Task: estimate the HSE result for trigonal CdMgZn2S4 (P3m1).
Answer: calculated width of the largest electronic gap close to EF 2.869 eV and calculated ε(lowest unoccupied) − ε(highest occupied) 2.869 eV

When Mg0.5Zn0.5O (alloy) is measured, the band gap is 4.5 eV (film, metastable solid solution).
Task: estimate the HSE06@PBE result for the neutral V_O defect (next to 3 Mg and 1 Zn) in rhombohedral MgZnO2 (R3m) (28-atom supercell).
Answer: calculated width of the largest electronic gap close to EF 2.652 eV and calculated ε(lowest unoccupied) − ε(highest occupied) 2.652 eV

Task: estimate the GGA-PBE result for monoclinic In2GaAl2P5 (Cm).
Answer: calculated width of the largest electronic gap close to EF 1.487 eV and calculated ε(lowest unoccupied) − ε(highest occupied) 1.487 eV

Task: estimate the GGA-PBEsol result for rhombohedral InAlSb2 (R3m) (biaxially strained by +0.75% in the (0001) plane ({111} in cubic notation)).
Answer: calculated width of the largest electronic gap close to EF 0.370 eV and calculated ε(lowest unoccupied) − ε(highest occupied) 0.370 eV

Task: estimate the HSE06@PBE result for a neutral Si-on-Hf antisite in Hf3Si3N8 (R3) (28-atom cell).
Answer: calculated width of the largest electronic gap close to EF 3.752 eV and calculated ε(lowest unoccupied) − ε(highest occupied) 3.752 eV

Task: estimate the GGA-PBE result for the N_O defect (next to 1 Li and 1 W) in triclinic Li2CuW2O8 (P-1) (x_N = 12.5%).
Answer: calculated width of the largest electronic gap close to EF 2.134 eV

Q: What does LDA give for the Se_Te defect (site 1 of 2) in triclinic Mo2S3Te (P1) (1/4 substitution)?
A: The calculated width of the largest electronic gap close to EF is 0.601 eV and the calculated ε(lowest unoccupied) − ε(highest occupied) is 0.601 eV.

In the lab, undoped SiO2 (quartz, P3121) shows a band gap of 9.0 eV (approximate).
Task: estimate the GGA-PBE result for Ga substituting for Si in alpha-quartz SiO2 (P3221) (1 in 9).
Answer: calculated width of the largest electronic gap close to EF 5.107 eV and calculated ε(lowest unoccupied) − ε(highest occupied) 0.000 eV

In experiments on Al0.5In0.5P (alloy, F-43m), the smallest direct gap is 2.69 eV (film, 5 K).
Q: What does GGA-PBEsol give for tetragonal InAlP2 (P-4m2)?
A: The calculated width of the largest electronic gap close to EF is 1.497 eV and the calculated ε(lowest unoccupied) − ε(highest occupied) is 1.497 eV.

Q: What does revPBE+D3(BJ) give for Ag3PO4 (P-43n)?
A: The calculated width of the largest electronic gap close to EF is 0.259 eV and the calculated ε(lowest unoccupied) − ε(highest occupied) is 0.259 eV.

Task: estimate the PW91 result for orthorhombic K2CuAs (Cmcm).
Answer: calculated width of the largest electronic gap close to EF 1.024 eV and calculated ε(lowest unoccupied) − ε(highest occupied) 1.024 eV

Measurements on undoped Y2O3 (Ia-3) find a band gap of 5.6 eV (approximate).
Task: estimate the HSE06@PBE result for the neutral V_O defect in C-type Y2O3 (40-atom supercell).
Answer: calculated width of the largest electronic gap close to EF 3.837 eV and calculated ε(lowest unoccupied) − ε(highest occupied) 1.745 eV

Task: estimate the HSEsol result for the neutral V_Se defect (site 5 of 7) in trigonal W4Se7Te (P3m1) (36-atom supercell).
Answer: calculated width of the largest electronic gap close to EF 0.871 eV and calculated ε(lowest unoccupied) − ε(highest occupied) 0.871 eV

Measurements on undoped Ga2PAs (alloy, F-43m) find a band gap of 2.0 eV (300 K).
Task: estimate the GGA-PBEsol result for the neutral O_i defect in CuAu-ordered Ga2PAs (P-4m2) (32-atom supercell).
Answer: calculated width of the largest electronic gap close to EF 1.238 eV and calculated ε(lowest unoccupied) − ε(highest occupied) 1.238 eV

Q: What does LDA give for 2H-MoS2 (P6_3/mmc)?
A: The calculated width of the largest electronic gap close to EF is 0.696 eV and the calculated ε(lowest unoccupied) − ε(highest occupied) is 0.696 eV.

Q: What does HSE06@PBE give for the O_F defect (site 3 of 3) in monoclinic CdMg3F8 (C2/m) (x_O = 6.25%) (remark: doubtful)?
A: The calculated width of the largest electronic gap close to EF is 3.757 eV.

Task: estimate the PBE0@PBE result for the neutral Zn_Cd defect in monoclinic Be2ZnCdO4 (Pm) (32-atom supercell).
Answer: calculated width of the largest electronic gap close to EF 3.935 eV and calculated ε(lowest unoccupied) − ε(highest occupied) 3.935 eV

Experimentally, Al0.5Ga1.5O3 (alloy, monoclinic beta, C2/m) has a band gap of 5.15 eV (film, XPS energy loss onset).
Q: What does HSE06@PBE give for a neutral O vacancy (site 2 of 2) in Ga3AlO6 (R3) (40-atom cell)?
A: The calculated width of the largest electronic gap close to EF is 3.647 eV and the calculated ε(lowest unoccupied) − ε(highest occupied) is 3.647 eV.

Q: What does B3LYP give for the Ba_Rb defect in tetragonal RbKBrI (P4/mmm) (x_Ba = 12.5%)?
A: The calculated width of the largest electronic gap close to EF is 4.525 eV, the calculated ε(lowest unoccupied) − ε(highest occupied) is 0.000 eV, the total spin magnetic moment of the cell is 0.977 μ_B and the largest local spin magnetic moment μ_spin is 0.005 μ_B.

Task: estimate the PBEsol+D3(BJ) result for gamma-Ge3N4 (Fd-3m).
Answer: calculated width of the largest electronic gap close to EF 1.901 eV and calculated ε(lowest unoccupied) − ε(highest occupied) 1.901 eV

Task: estimate the HSE result for Br substituting for Cl (next to 2 K and 4 Rb) in K2RbCl3 (I4/mmm) (1 in 15).
Answer: calculated width of the largest electronic gap close to EF 6.153 eV and calculated ε(lowest unoccupied) − ε(highest occupied) 6.153 eV

Q: What does WC give for the neutral V_Nb defect in high-temperature tetragonal NbPO5 (28-atom supercell)?
A: The calculated width of the largest electronic gap close to EF is 2.218 eV and the calculated ε(lowest unoccupied) − ε(highest occupied) is 0.000 eV.

Experimentally, undoped AlN (adamantine, P63mc) has a band gap of 6.2 eV (300 K).
Task: estimate the revPBE result for the neutral H_i defect in AlN (36-atom supercell).
Answer: calculated width of the largest electronic gap close to EF 1.704 eV and calculated ε(lowest unoccupied) − ε(highest occupied) 0.120 eV

Q: What does LDA give for orthorhombic Cd3MnTe4 (Pmm2)?
A: The calculated width of the largest electronic gap close to EF is 0.831 eV and the calculated ε(lowest unoccupied) − ε(highest occupied) is 0.831 eV.

In experiments on undoped Si3N4 (amorphous), the band gap is 5.0 eV (298 K).
Task: estimate the HSE06@PBE result for C substituting for N in willemite-II Si3N4 (I-43d) (1 in 16).
Answer: calculated width of the largest electronic gap close to EF 2.377 eV, calculated ε(lowest unoccupied) − ε(highest occupied) 2.265 eV, total spin magnetic moment of the cell 1 μ_B and largest local spin magnetic moment μ_spin 0.222 μ_B

Task: estimate the PBE+D3(BJ) result for the N_O defect (6-fold site) in monoclinic RbNaH2O2 (Pm) (1/12 substitution) (remark: doubtful).
Answer: calculated width of the largest electronic gap close to EF 0.926 eV

Experiment gives HfTiO4 (orthorhombic, Pbcn) an optical gap of 3.42 eV (film, as deposited, indirect allowed transition, XPS Hf:Ti 0.48:0.52, optical absorption).
Q: What does HSEsol give for monoclinic HfTiO4 (C2/m)?
A: The calculated width of the largest electronic gap close to EF is 4.736 eV and the calculated ε(lowest unoccupied) − ε(highest occupied) is 4.736 eV.

In the lab, AlGa2N3 (alloy, P63mc) shows a band gap of 4.09 eV (film, photoluminescence peak).
Task: estimate the r²SCAN result for the neutral V_Ga defect in orthorhombic AlGa2N3 (Imm2) (30-atom supercell).
Answer: calculated width of the largest electronic gap close to EF 1.764 eV and calculated ε(lowest unoccupied) − ε(highest occupied) 0.546 eV

Experiment gives undoped CaF2 (Fm-3m) a band gap of 12.0 eV.
Q: What does GGA-PBE give for Y substituting for Ca in CaF2 (Fm-3m) (1 in 8) (remark: doubtful: the moment doesn't fit the electron count, so bands are partly filled on this k-mesh)?
A: The calculated width of the largest electronic gap close to EF is 6.877 eV and the calculated ε(lowest unoccupied) − ε(highest occupied) is 0.000 eV.

Q: What does GGA-PBEsol give for a sheet of Ge3Si3P4As2?
A: The calculated width of the largest electronic gap close to EF is 1.547 eV and the calculated ε(lowest unoccupied) − ε(highest occupied) is 1.547 eV.

As measured, undoped SiC (4H polytype, P63mc) has a band gap of 3.26 eV.
Q: What does revPBE give for a neutral Si-on-C antisite (site 1 of 2) in SiC (P63mc) (under +3.6% of biaxial strain in the (0001) plane, 32-atom cell)?
A: The calculated width of the largest electronic gap close to EF is 0.887 eV and the calculated ε(lowest unoccupied) − ε(highest occupied) is 0.887 eV.

Task: estimate the mBJ result for tetragonal ZnCr2O4 (I4_1/amd).
Answer: calculated width of the largest electronic gap close to EF 3.423 eV and calculated ε(lowest unoccupied) − ε(highest occupied) 3.423 eV